First-principles data

monoclinic Ni2CaSr3O6 [Cm, monoclinic]
functional: PBE+U
ΔHf: -2.4 eV per atom

α-MoO3 [Pnma], +3.6% shear strain between [010] and [100]
functional: PBE0@PBE
calculated band gap: 4.0 eV
expt.: unstrained MoO3 (orthorhombic alpha-MoO3, Pnma): band gap 3.2 eV

orthorhombic CdCsI2Br [Pmmm, orthorhombic]
functional: PBE+SOC
atomic volume: 41 A^3/atom

orthorhombic HgNiLaSi [Cmmm, orthorhombic]
functional: PBE
atomic volume: 21 A^3/atom

orthorhombic WTiO5 [Pmc21, orthorhombic]
functional: PET-OMAD-S (machine-learned potential)
arithmetic mean of the Voigt and Reuss shear moduli: 18.72 GPa
VRH-averaged elastic modulus E: 40.94 GPa
Poisson's ratio (Voigt–Reuss–Hill average): 0.094
polycrystalline P-wave velocity: 3.038 km/s
transverse acoustic velocity vT in polycrystalline form: 2.034 km/s
elastic Debye temperature θD: 260.7 K

normal spinel Zn2SnO4 [Fd-3m]
functional: LDA
calculated smallest direct gap: 0.374 eV

ZnGeN2 [P-6m2]
functional: PBE+D3(BJ)
ΔHf: 0.7 eV per atom

monoclinic SnSi5 [P21/m, monoclinic], +2% biaxial (001) strain at constant perpendicular cell length
functional: HSE03
calculated smallest direct gap: 0.786 eV